First-principles data

InScN2 (Cm), C substituting for N (site 2 of 6), 1 in 18; r²SCAN+D3(BJ)-ATM; total spin moment per cell 1 μ_B; maximum site-projected spin moment 0.501 μ_B
PdPtTe2 (#164), (11-20)-oriented surface, slab thickness = 10.5 Å; PBEsol; density of electronic states g(E) within roughly 0.2 eV on either side of the Fermi level 0.591 states/eV per atom
Hf3S5Se (#8), sheet, 2-layer; rVV10; calculated Eg (direct) 1.042 eV; vs expt.: bulk Hf3S5Se (alloy, P-3m1): band gap = 1.73 eV (300 K, optical absorption edge)
NiMoP2 (#194); PBE; density of electronic states g(E) within roughly 0.2 eV on either side of the Fermi level 0.281 states/eV per atom
Mn2IrAu (P4/mmm), (110) surface, 5.9 Å film; PBEsol (remark: not the ground state); density of electronic states g(E) within roughly 0.2 eV on either side of the Fermi level 1.076 states/eV per atom; spin polarization P close to the Fermi level 16.48 %; maximum site-projected spin moment 3.787 μ_B
SnGeO4 (#109); HSE06@PBE; calculated band-gap energy 2.45 eV
alpha-lead(IV) oxide, (1 0 0)-oriented surface, slab thickness = 7.6 Å; r2SCAN; ionization energy 8.03 eV
Hg2SeTe (#160), (11-20)-oriented surface, slab thickness = 9.1 Å; r²SCAN+rVV10; ionization energy 5.32 eV
Si2CGe (P3m1), (11-20) surface, 6.8 Å film; PBE; ionization energy 4.44 eV
Ga5AlN6 (P31m), (10-10) surface, 4.8 Å film; HSE06@PBE; calculated Eg (direct) 2.487 eV
C16 Al2Cu, (1 0 1)-oriented surface, slab thickness = 5.7 Å; PBE; workfunction 4.43 eV
Ag2In5 (#12), neutral missing In atom (site 3 of 3), simulation box of 28 atoms; r2SCAN; density of electronic states g(E) within roughly 0.4 eV on either side of the Fermi level 0.360 states/eV per atom